Calculated properties

PBE+D3(BJ) run on WSSe (P-3m1, #164), uniaxial [1-100] strain of +2.4% (remark: without LO-TO splitting) finished: ω_max(Γ) = 418 cm^-1 [experiment: WSSe (Janus 2H-type monolayer, P3m1): highest zone-centre phonon = 423 cm⁻¹ (monolayer, 10 K, Raman)]
DFT (PBEsol) run on YSc2Ga3N6 (Cm) finished: mean atomic volume = 11.1 Å3/atom
SevenNet-0 (machine-learned potential) run on Hf₃SnO₈ (P3m1, #156) finished: mean atomic volume = 30.3 Å3/atom
DFT (PBE) run on MgPtO2 (R-3m), +3% uniaxial strain along [11-20] finished: length of lattice vector c = 18.33 angstrom, ρ_calc = 8.850 g/cm^3, average nearest-neighbor distance = 1.964 angstrom, minimum first-shell coordination distance d_min of Pt = 1.938 angstrom, longest Pt bond length in the first coordination shell = 1.938 angstrom, mean transverse strain ε_trans = -0.875 %
r2SCAN+D3(BJ) run on GaAlCu₆ (Pmm2, #25), pressurized to 15 GPa finished: near-Fermi-level density of states (DOS, window half-width ≈ 0.2 eV) = 0.276 states/eV per atom
PET-OMAD-S (machine-learned potential) run on ZnCuSc₂Si₄ (P-4m2, #115) finished: bulk modulus = 96 GPa
PBE+D2 run on CoAgAl (P3m1) finished: near-Fermi-level density of states (DOS, window half-width ≈ 0.2 eV) = 0.775 states/eV per atom, mean Fermi speed = 2.996 10⁵ m/s, spin polarisation near the Fermi level = -51.08 %, maximum local spin moment = 1.264 μB
SevenNet-0+D3(BJ) (machine-learned potential) run on Ca3Ga2O5Cl2 (I4/mmm), -1% uniaxial strain along [110] finished: strain energy per atom = 0.822 meV per atom, stress along the uniaxial loading direction (positive for tension) = -1.896 GPa
DFT (PBEsol) run on MoHf₃Si₄ (Pm, #6) finished: net magnetization = 0.06 μB/atom
SevenNet-0 (machine-learned potential) run on Cd₂SeTe (R3m, #160), -2.4% (0001) biaxial strain finished: strain energy per atom = 6.016 meV per atom, average in-plane normal stress (+ tensile, − compressive) = -1.286 GPa
rVV10 run on GeBiSbSe₄ (R3m, #160) finished: mean atomic volume = 27.8 Å3/atom
DFT (LDA) run on CrBr₂ (chromium(II) bromide) (P-1, #2), -0.5% (001) biaxial strain finished: net magnetization = 0.00 μB/atom
WC run on Fe₄NiMgO₈ (R3m, #160), +3.38% [11-20]/[0001] shear strain finished: near-Fermi-level density of states (DOS, window half-width ≈ 0.4 eV) = 0.413 states/eV per atom, spin polarisation near the Fermi level = -14.52 %, maximum local spin moment = 3.832 μB
DFT (PBEsol) run on Hg₂Cd₄SeTe₅ (P3m1, #156) finished: mean atomic volume = 33.3 Å3/atom
DFT (PBEsol) run on SiZrO₄ (P-4m2, #115) finished: theoretical Eg (direct) = 2.217 eV
DFT (PBE) run on AlGa₂NAs₂ (Imm2, #44) finished: near-Fermi-level density of states (DOS, window half-width ≈ 0.2 eV) = 0.026 states/eV per atom
DFT (PBE) run on InAg₂Au (Fm-3m, #225), pressurized to 12 GPa finished: mean atomic volume = 17.2 Å3/atom
DFT (PBEsol) run on cubic gallium antimonide finished: Vickers hardness HV from an empirical formula = 4.670 GPa, vL (polycrystal) = 4.111 km/s, shear sound speed (polycrystalline) = 2.356 km/s, Debye temperature (elastic) = 255.0 K [experiment: microindentation hardness = 4.48 GPa, longitudinal speed of sound = 4.3 km/s, transverse speed of sound = 2.52 km/s, Debye temperature = 265 K]
MACE-MPA-0 (machine-learned potential) run on Sn₃CdO₄, two-dimensional (2D) nanosheet, uniaxial strain εyy = +1%, y in-plane and ⊥ shortest lattice vector finished: strain energy per atom = 0.657 meV per atom, uniaxial membrane stress (negative in compression) = 0.534 N/m
DFT (r2SCAN) run on HfSnO₂S (P4/mmm, #123) finished: formation energy from the elements = -2.11 eV atom⁻¹
PET-OMat-S (machine-learned potential) run on Sn2SSe (R-3m) finished: softest optical mode frequency at q = 0 (negative if unstable) = -41.76 cm^-1
DFT (PBE) run on CaB₂CrO₆ (R-3, #148) finished: ρ_calc = 3.344 g/cm^3, average nearest-neighbor distance = 1.542 angstrom, a = 4.800 angstrom, length of lattice vector c = 15.66 angstrom, average Cr-site bond length (6 nearest neighbors) = 1.933 angstrom
MACE-MPA-0+D3(BJ) (machine-learned potential) run on SnPbI₆ (R3, #146), uniaxial [11-20] strain of -0.8% finished: strain energy per atom = 0.106 meV per atom, stress along the uniaxial loading direction (positive for tension) = -0.102 GPa
DFT (PBE) run on Hf₂ScCsO₆ (P4/mmm, #123) (remark: doubtful) finished: direction-averaged hole mass mh (harmonic mean) = 1.194 m₀
DFT (LDA) run on Ba₂AlTaO₆ (barium aluminum tantalate) (Fm-3m, #225) finished: theoretical Eg = 3.46 eV
DFT (PBE) run on wurtzite GaN (P63mc), at 10 GPa finished: softest optical mode frequency at q = 0 (negative if unstable) = 134.2 cm^-1
hybrid DFT (HSE06) run on TiHfPb₂O₆ (R3m, #160) finished: theoretical Eg (direct) = 4.299 eV
LAK run on V₄CN₃ (P3m1, #156), uniaxial [11-20] strain of -1.5% finished: theoretical Eg = 0.00 eV
DFT (LDA) run on ReMoS₄ (Cm, #8) finished: mean atomic volume = 16.6 Å3/atom
DFT (PBE) run on Sc₅InN₆ (R3, #146), constrained to the InGa₅N₆ lattice finished: theoretical Eg (direct) = 3.434 eV
MACE-MPA-0 (machine-learned potential) run on Ru₅GeSi₂ (P2/m, #10), -3% equibiaxial strain in (100), other strain components zero finished: strain energy per atom = 56.10 meV per atom, average in-plane normal stress (+ tensile, − compressive) = -24.63 GPa
DFT (LDA) run on B2 rubidium bromide finished: mean atomic volume = 31.3 Å3/atom [experiment: RbBr (Fm-3m): volume = 40.65 Å³/atom (diffraction)]